Within HSE06@PBE, CsPbBr3 in Amm2 is found to have a calculated Eg of 2.3 eV.
Within GGA-PBEsol, ordered Sc0.5In0.5N in Cmmm, no. 65 is found to have a calculated Eg of 1.1 eV.
Within GLLB-SC, ordered Ga0.5Al0.5BN2 in Cm, no. 8 (+2.4% biaxial strain parallel to (001), zero out-of-plane strain) is found to have a calculated Eg of 5.6 eV.
AlB5N3P3 in P3m1, no. 156 was studied in r²SCAN (remark: doubtful: so small a gap may close between the k-points), where its calculated Eg equals 0.1 eV.
ReO3-type WO3 (uniaxial strain ε = -1% along [001]) was studied in HSE06@PBE, where its calculated Eg equals 2.1 eV. As measured, WO3 (P21/c) has a band gap of 2.7 eV (n-type).
3C-BaRuO3 (cell parameters taken from BaFeO3) was studied in GGA-PBEsol, where its calculated Eg equals 0.0 eV.
Within DFT-LDA, ScGe2SbTe5 in P3m1, no. 156 (uniaxial strain ε = +0.8% along [1-100]) is found to have a calculated Eg of 0.4 eV.
Within HSE, rhombohedral BiFeO3 in R3c (+1.5% biaxial strain in the (0001) plane) is found to have a calculated Eg of 3.2 eV.
Within PBE+SOC, rock-salt GeSe in Fm-3m (remark: doubtful: so small a gap may close between the k-points) is found to have a calculated Eg of 0.0 eV. In the lab, GeSe (Pnma) shows a band gap of 1.08 eV (powder, optical reflectance).
Within GGA-PBEsol, Hg2PH in R3m, no. 160 (cell parameters taken from Hg2PF) is found to have a calculated Eg of 0.0 eV.
Within B3LYP, ordered Sn0.2Si0.3Ge0.5 in I-4m2, no. 119 is found to have a calculated Eg of 1.1 eV.
Within r²SCAN, Ta3VSe10 in Amm2, no. 38 is found to have a calculated Eg of 0.4 eV.
BaAlBO3F2 in P-62c was studied in HSE06@PBE, where its calculated Eg equals 8.3 eV. Experiment gives it an optical gap of 7.52 eV (UV absorption edge).
CdSnAsBi in R3m (on the lattice of CdSnSbBi) was studied in GGA-PBE, where its calculated Eg equals 0.0 eV.
Within GGA-PBEsol, Mg3CdS4 in P-43m (-3% biaxial strain in the (111) plane) is found to have a calculated Eg of 2.6 eV.
Within LAK, PdIn in Pm-3m (+3% biaxial strain in the (001) plane) is found to have a calculated Eg of 0.0 eV. In experiments on unstrained PdIn (B2, Pm-3m), the band gap is 0 eV (a metal, no gap).
tetragonal YNbO4 in I41/a (at 5 GPa) was studied in optB88-vdW, where its calculated Eg equals 3.8 eV. When YNbO4 (C2/c) at ambient pressure is measured, the optical gap is 4.3 eV (luminescence excitation spectrum).
Li8HfO6 in R-3, no. 148 (+3% biaxial strain parallel to (0001), zero out-of-plane strain) was studied in HSEsol, where its calculated Eg equals 6.8 eV.
YSc2InN4 in R3m, no. 160 was studied in r²SCAN, where its calculated Eg equals 1.2 eV.
Within GGA-PBE, ZrIr3B2 in P6/mmm, no. 191 (cell parameters taken from ZrCo3B2) is found to have a calculated Eg of 0.0 eV.
CsHfBr3 in P63/mmc was studied in HSEsol, where its calculated Eg equals 0.0 eV.
GaY3N4 in Pm was studied in HSE06@PBE, where its calculated Eg equals 2.2 eV.
GaB2N3 in C2/m, no. 12 was studied in DFT-LDA, where its calculated Eg equals 2.1 eV.
YGa3O6 in R3, no. 146 (-1% isotropic strain within the (0001) plane) was studied in HSE06@PBE, where its calculated Eg equals 4.3 eV.